La4PdPt7Ag2Ga6 (I-42m); DFT-PBEsol; ρ: 11.47 g cm⁻³; average nearest-neighbor distance: 2.655 angstrom; average bond length from Pd to its 4 closest atoms: 2.510 angstrom; average bond length from Pt to its 4 closest atoms: 2.595 angstrom
TiRu6Si5 (Cmmm), (010) slab, 18.7 Å thick film; DFT-PBEsol; DOS within ~0.2 eV of EF: 0.287 states/eV per atom
Na2AgSbBr6 (R3), I substituting for Br (site 1 of 2), on 1 of 24 sublattice sites; r2SCAN+D3(BJ) (remark: doubtful: it includes the strain energy of another functional's geometry); substitutional energy: 0.44 eV
Sr2HfBiO6 (P2_1/c), (010) slab, 8.9 Å thick film; DFT-PBEsol; specific surface energy: 0.89 J/m^2
Mg2Y3Sc (P4/mmm), (101) surface, 10.4 Å film; DFT (LDA); WF: 3.39 eV
Mo3S5Te (Cm); r2SCAN+D3(BJ); ΔEf: -0.92 eV atom⁻¹
CsBeF3 (P212121), (100) surface, 4.8 Å film; DFT (r2SCAN); specific surface energy: 0.20 J/m^2
Y2FeGa6 (Fm-3m); DFT-PBEsol; DOS within ~0.2 eV of EF: 0.543 states/eV per atom; DOS spin polarization near EF: -51.17 %; Voigt–Reuss–Hill shear modulus: 36.44 GPa; E_Hill: 96.97 GPa; elastic stiffness c11: 205.5 GPa; elastic stiffness c12: 40.17 GPa
Ti2TeSe6, nanosheet; DFT-PBEsol; EA: 5.19 eV
BiSb2GaTe6 (P1), As substituting for Te (site 2 of 6), on 1 of 18 sublattice sites; r2SCAN+rVV10 (remark: doubtful: the cells may differ in a second way, such as a distortion that only some of them made, so their differences needn't come from the stated change); DOS within ~0.4 eV of EF: 0.244 states/eV per atom
Pb4CdS5 (Immm), (100) slab, 8.2 Å thick film; vdW-DF2 (remark: doubtful: the cells may differ in a second way, such as a distortion that only some of them made, so their differences needn't come from the stated change); EA: 3.85 eV
In5SnSb3Te (P1), Mg substituting for In (site 5 of 5), on 1 of 15 sublattice sites; hybrid DFT (HSE06); calculated maximum gap around the Fermi energy: 0.364 eV; calculated ε(lowest unoccupied) − ε(highest occupied): 0.000 eV
La4Pt3Au (Pm-3m), neutral Au-on-La antisite (next to 2 Au and 4 Pt), 32 atoms per supercell; DFT (r2SCAN) (remark: doubtful); DOS within ~0.4 eV of EF: 0.567 states/eV per atom
In3NP2 (Imm2), Se substituting for P, on 1 of 10 sublattice sites; r2SCAN-L (remark: doubtful: it includes the strain energy of another functional's geometry); substitutional energy: -0.28 eV
Sc2CoAl4Ge2 (I4/mmm), Cu substituting for Ge, 1 in 8; DFT (LDA); DOS within ~0.4 eV of EF: 0.376 states/eV per atom
InGa3P3As (R3m), (11-20) slab, 4.0 Å thick film; HISS; calculated Eg (direct): 2.842 eV
melilite-type Sr2MnGe2O7; r2SCAN+rVV10; largest local spin magnetic moment μ_spin: 4.185 μ_B; vs experiment: ordered moment = 3.99 μB (for Mn, 2.5 K, neutron powder diffraction)
Nb2Mn3Rh (P6_3/mmc), neutral Nb-on-Rh antisite, 36 atoms per supercell; AM05; DOS within ~0.4 eV of EF: 1.179 states/eV per atom
rock-salt SrO (Fm-3m), Ta substituting for Sr, 1 in 16; AM05 (remark: doubtful: it includes the strain energy of another functional's geometry); substitutional energy: 4.76 eV
Ba2N (R-3m), (11-20) surface, 9.9 Å film; DFT (LDA) (remark: doubtful: it includes the strain energy of another functional's geometry); specific surface energy: 0.40 J/m^2
Ti2Ni (Fmmm); hybrid DFT (HSE06) (remark: doubtful: a missing or small moment may come from starting with too little spin, or none); DOS within ~0.4 eV of EF: 0.558 states/eV per atom
Cs3Rb2I5 (C2/m), (100) slab, 15.3 Å thick film; DFT (r2SCAN); ionization energy: 5.04 eV
Ta4N5 (I4/m), (100) surface, 6.8 Å film; DFT (r2SCAN); specific surface energy: 2.22 J/m^2
Y2ScZr3N6 (C2/m), neutral Zr-on-Y antisite, 36-atom simulation cell, with respect to the elemental phases; PET-OMAD-S (machine-learned potential); formation energy E_f: -0.09 eV
RbNa5As2 (Immm); MACE-MPA-0 (machine-learned potential); lowest zone-center optical phonon frequency (negative if imaginary): 29.90 cm-1
Fe5NiAl6 (Cmmm), (010) slab, 6.0 Å thick film; HISS; net spin moment: 1.04 μB per atom
ZrNiGa (P-62m); MS-B86bl (remark: doubtful: it includes the strain energy of another functional's geometry); ΔEf: -0.72 eV atom⁻¹
Zn4SSeTe2 (I-42m); DFT (LDA); mh* (harmonic average over directions): 0.217 m_0
IrCu (C2/m), (100) slab, 17.1 Å thick film; DFT-PBEsol; specific surface energy: 2.08 J/m^2
orthorhombic zinc silicon nitride, vanadium substituting for Si, on 1 of 8 sublattice sites; optB88-vdW; net μ_spin per cell: 1 μ_B; largest local spin magnetic moment μ_spin: 0.886 μ_B
TaMo7 (P4/mmm), neutral missing Mo atom (site 3 of 4), 32 atoms per supercell; DFT-PBEsol; DOS within ~0.4 eV of EF: 0.631 states/eV per atom
Ta2Pd (Fmmm), (110) slab, 13.8 Å thick film; HSE12; DOS within ~0.2 eV of EF: 0.531 states/eV per atom